Computed values

Q: What does DFT (PBEsol) give for hexagonal HfN in P63/mmc (+1.2% axial strain in the [0001] direction) (remark: without LO-TO splitting)?
A: The top zone-centre optical mode is 646 cm^-1.

Q: What does AM05 give for cubic NbKO3 in Pm-3m (+0.75% (001) biaxial strain)?
A: The volume is 12.9 Å3/atom.
In experiments on unstrained NbKO3 (P4mm), the volume is 12.98 Å³/atom (diffraction).

Q: What does PBE+D3(BJ) give for orthorhombic ReMo2WS8 in Pmm2 (+0.75% axial strain in the [001] direction)?
A: The a is 3.132 angstrom, the b lattice parameter is 12.06 angstrom, the c lattice constant is 5.497 angstrom, the mass density is 6.548 g/cm³, the average nearest-neighbor distance is 2.395 angstrom and the minimum first-shell coordination distance d_min of S is 2.373 angstrom.

Q: What does MACE-MPA-0 (machine-learned potential) give for MgPbS2 in Pmmn (remark: without LO-TO splitting)?
A: The top zone-centre optical mode is 260 cm^-1.

Task: estimate the PET-OMat-S+D3(BJ) (machine-learned potential) result for cubic PtTiSi in F-43m.
Answer: volume 16.5 Å3/atom

Q: What does DFT (r2SCAN) give for stannite-type SnHgCu2Se4 (+4.5% shear deformation between [100] and [001])?
A: The E(ε) − E(0) is 4.625 meV/atom and the shear stress is 1.347 GPa.

Q: What does PET-MAD-S 1.6 (machine-learned potential) give for monoclinic PbCd5Te6 in C2/m?
A: The polycrystalline shear modulus in the Voigt-Reuss-Hill approximation is 21.78 GPa, the Hill-averaged Young's modulus is 56.67 GPa, the Poisson's ratio (Hill) is 0.301, the polycrystalline longitudinal sound velocity is 3.244 km s⁻¹, the transverse elastic wave velocity in the polycrystal is 1.732 km s⁻¹ and the Debye temperature derived from elastic moduli is 186.9 K.

Q: What does vdW-DF-cx give for hexagonal ReMoSe4 in P-6m2 (remark: doubtful: it includes the strain energy of another functional's geometry)?
A: The heat of formation is -0.39 eV atom⁻¹.